DFT results

| compound | space group | case | theory | remark | result | experiment |
|---|---|---|---|---|---|---|
| Fe₃Sn | Pm3̄m | using the Fe₃Ga cell parameters | revTPSS | - | net spin moment 1.57 μB/atom | Fe3Sn (P63/mmc): net moment 1.7 μB/atom (at 2 K, by SQUID magnetometry, on a single crystal) |
| rock-salt indium monoarsenide | Fm3̄m | (111) biaxial strain, ε = -0.8% | SevenNet-l3i5 (machine-learned potential) | without LO-TO splitting | maximum zone-center phonon frequency (no LO-TO splitting) 60 cm⁻¹ | unstrained InAs (F-43m): highest zone-centre phonon 214.8 cm⁻¹ |
| hcp cobalt metal | - | (0001) biaxial strain, ε = +1% | PBEsol | - | length of lattice vector a 2.479 Å; c-axis length 3.939 Å; ρ 9.336 g/cm^3; mean NN distance 2.435 Å; smallest first-neighbour distance of cobalt 2.435 Å; longest center-to-vertex distance in the Co coordination polyhedron 2.479 Å | unstrained Co (hcp, P63/mmc): a = 2.507, c = 4.069 Å (298 K); unstrained Co (α, hexagonal, P63/mmc): density 8.9 g/cm³ |
| Ga₂AlPSb₂ | P3m1 | (0001) biaxial strain, ε = +2.25% | PBEsol | - | DOS within ~0.2 eV of E_F 0.062 states/eV per atom; total energy per atom referenced to zero strain 9.370 meV atom⁻¹; average in-plane stress (tensile positive) 2.549 GPa | - |
| MoCrO5S | Pm | -1% biaxial strain in the (001) plane | LDA | doubtful: it relaxed to a cell whose proportions differ from the given one's by over 8% | cell volume per atom 15.2 A^3/atom | - |
| Zr2SiGe | Pmmm | - | PBE | - | wavenumber of the lowest-lying optical phonon at the Brillouin zone centre (negative if imaginary) 86.80 cm⁻¹ | - |
| InGaSe2 | P63mc | - | vdW-DF-cx | - | cell volume per atom 27.1 A^3/atom | - |
| CuS | Fm-3m | - | MACE-MPA-0 (machine-learned potential) | doubtful: it includes the strain energy of another functional's geometry | total energy with respect to the P63/mmc structure 156.0 meV atom⁻¹ | - |
| GaSe (gallium monoselenide) | - | 2D form, uniaxial strain ε_xx = +1.6%, x ∥ shortest lattice vector | HSEsol | - | calculated bandgap energy 2.86 eV | - |
| TiVO4 | - | sheet, +1.5% uniaxial strain in its plane, at right angles to a shortest lattice vector | WC | - | vacuum work function 6.25 eV | - |
| InAl₂N₃ | Cm | (010) biaxial strain, ε = -2.4% | PBE0@PBE | - | calculated direct band gap 3.771 eV | - |
| Ta₃Ge₂Si₄ | Fmm2 | - | PBEsol | - | formation energy from the elements -0.41 eV per atom | - |
| PdNiSi₂ | Pmn2₁ | - | PBEsol | - | DOS within ~0.2 eV of E_F 0.266 states/eV per atom | - |
| Cs2TlLaCl6 | Fm-3m | - | RPBE | - | cell volume per atom 41.6 A^3/atom | - |
| Hf2Sn2S7Se | Cm | +2% uniaxial strain along [001] | HSE06 | - | calculated direct band gap 0.862 eV | - |
| Pb₂CdS₂Se | P3m1 | - | PET-OMat-S (machine-learned potential) | - | cell volume per atom 25.9 A^3/atom | - |
| WVSe₂Te₂ | P6̄m2 | - | LDA | - | DOS within ~0.2 eV of E_F 0.431 states/eV per atom; spin polarization P close to the Fermi level -12.05 %; largest local magnetic moment (spin contribution) 0.683 Bohr magnetons | - |
| LiBeAs | P4/nmm | - | PBE | - | ε(0) 16.2 | - |
| Co2SiO4 | P21/c | - | PBE+U | - | formation energy from the elements -2.15 eV per atom | Co2SiO4 (orthorhombic, Pnma): formation enthalpy -1411 kJ/mol |
| SnSi₄ | R3m | +1.5% (0001) biaxial strain, out-of-plane dimension fixed | PBEsol | doubtful: the gap is so narrow that the bands may be crossed or inverted | calculated direct band gap 0.139 eV | - |
| BaSrHf₂O₆ | P4/mmm | - | PBEsol | - | length of lattice vector a 5.828 Å; c-axis length 4.119 Å; ρ 8.047 g/cm^3; mean NN distance 2.229 Å | - |
| InS (indium(II) sulfide) | - | 2D form | PBE0@PBE | - | EA 3.07 eV | - |
| Mo₂S₃Se | P3m1 | uniaxial strain ∥ [11̄00]: +0.5% | HSE06@PBE | - | calculated direct band gap 1.923 eV | - |
| YScPb | I4/mmm | (001) biaxial strain, ε = -2.25% | PBE | - | cell volume per atom 26.6 A^3/atom | - |
| VW | Cmmm | -1.5% biaxial strain in the (001) plane | CHGNet 0.3.0 (machine-learned potential) | - | total energy per atom referenced to zero strain 6.094 meV atom⁻¹; average in-plane stress (tensile positive) -4.695 GPa | - |
| InSe (indium(II) selenide) | R3m | pressurized to 1.5 GPa | PET-MAD-S 1.6+D3(BJ) (machine-learned potential) | - | cell volume per atom 27.9 A^3/atom | - |
| NbMo3Se8 | P-6m2 | - | rev-vdW-DF2 | doubtful: it includes the strain energy of another functional's geometry | formation energy from the elements -0.67 eV per atom | - |
| theta-CuGa₂ | - | (001) biaxial strain, ε = -2.25% | vdW-DF-cx | - | wavenumber of the lowest-lying optical phonon at the Brillouin zone centre (negative if imaginary) 67.85 cm⁻¹ | - |
| MnI2 | - | sheet | HSE06 | - | largest local magnetic moment (spin contribution) 4.536 Bohr magnetons | - |
| Li₄YTaO₆ | C2 | - | HSE06@PBE | - | calculated bandgap energy 5.88 eV | - |
| Ti₂N₂ClBr | Pmm2 | - | PBE+D3(BJ) | doubtful | electron band mass 0.32 m₀ | - |
| Y2TaNbO8 | C2 | +1.5% biaxial strain in the (010) plane | PBE | - | calculated direct band gap 3.933 eV | - |